Computed values

With vdW-DF-cx, we obtain for the (0 1 0) surface plane of TaVO5 (P21/m) (3.7 Å thick) a calculated band gap of 1.81 eV.
With HSE06@PBE, we obtain for the (0 1 0) surface plane of InGaAlP3 (Imm2) (7.9 Å thick) a calculated band gap of 1.92 eV.
Calculations on the (1 0 0) surface plane of Ni3Fe (Pmmn) (8.0 Å thick) with DFT-PBEsol yield a calculated band gap of 0.00 eV.
Calculations on the (11-20) surface plane of ScCu2N2Cl (P-6m2) (4.8 Å thick) with DFT-PBEsol yield a calculated band gap of 0.00 eV.
With SCAN, we obtain for Zr3O (P6322) a calculated band gap of 0.00 eV.
With HSE06@PBE, we obtain for SiGeN2O (P21) a calculated band gap of 5.61 eV.
Calculations on the (0001) surface of beta-Ge3N4 (P63/m) (7.8 Å film) with HSE06@PBE yield a calculated band gap of 1.77 eV.
Calculations on GeSi2 (C2/m) with HSE06@PBE yield a calculated band gap of 1.12 eV.
Experimentally, bulk ZrSiO4 (I41/amd) has a band gap of 7.1 eV (estimate from synchrotron-excited luminescence spectra). Calculations on the (1 1 0) surface plane of zircon (ZrSiO4) (7.0 Å thick) with HSE06@PBE yield a calculated band gap of 6.30 eV.
Calculations on Pt3NiAl6 (P3m1) with DFT-PBE yield a calculated band gap of 0.00 eV.
Calculations on the (11-20) surface plane of ordered ZnS0.25Se0.75 (R3m) (7.9 Å thick) with DFT (r2SCAN) yield a calculated band gap of 2.60 eV.
Calculations on LiYNCl (R3m) with DFT-PBE yield a calculated band gap of 3.48 eV.
With PBE+D3(BJ), we obtain for a freestanding sheet of ordered BiSbSe0.5Te2.5 (P2/m) (thickness of 2 layers) a calculated band gap of 0.41 eV.
With PBE0, we obtain for ScInAlGaO6 (R3) a calculated band gap of 5.69 eV.
When bulk NbP (I41md) is measured, the band gap is 0 eV (a metal, no gap). Calculations on the (110) surface of NbP (I41md) (8.2 Å film) with DFT-PBEsol (remark: doubtful: so small a gap may close between the k-points) yield a calculated band gap of 0.02 eV.
Experiment gives SnSe2 (P-3m1) a band gap of 1.03 eV (n-type). With DFT-PBE, we obtain for the (0 0 1) surface plane of SnSe2 (Fd-3m) (5.5 Å thick) a calculated band gap of 0.65 eV.
Measurements on Pb (phase not stated) find a band gap of 0 eV (a metal, no gap). With LDA (VWN), we obtain for hcp Pb (P63/mmc) a calculated band gap of 0.00 eV.
With DFT-PBEsol, we obtain for the (11-20) surface plane of PdInSn2 (P-3m1) (8.9 Å thick) a calculated band gap of 0.00 eV.
With DFT-PBE, we obtain for the (11-20) surface of ScGaN2 (P3m1) (8.5 Å film) a calculated band gap of 1.77 eV.
As measured, SiC (P63mc) has a band gap of 3.3 eV (2H, indirect). Calculations on 2H-SiC (P63mc) with WC yield a calculated band gap of 2.15 eV.
In the lab, Nb2Se3 (P21/m) shows a band gap of 0 eV (a metal, no gap). With DFT (r2SCAN), we obtain for Nb2Se3 (P21/m) a calculated band gap of 0.00 eV.
As measured, bulk GeSe (Pnma) has a band gap of 1.0 eV (single crystal, optical absorption). Calculations on the (11-20) surface plane of rhombohedral GeSe (11.7 Å thick) with DFT-PBEsol yield a calculated band gap of 0.58 eV.
Experimentally, bulk Sb2Se3 (orthorhombic, Pnma) has a band gap of 1.2 eV. With HSE06@PBE, we obtain for a freestanding sheet of Sb2Se3 (Pnma) (number of layers: 1) a calculated band gap of 1.33 eV.
With PBEsol0, we obtain for B6N3As2P (P31m) a calculated band gap of 1.62 eV.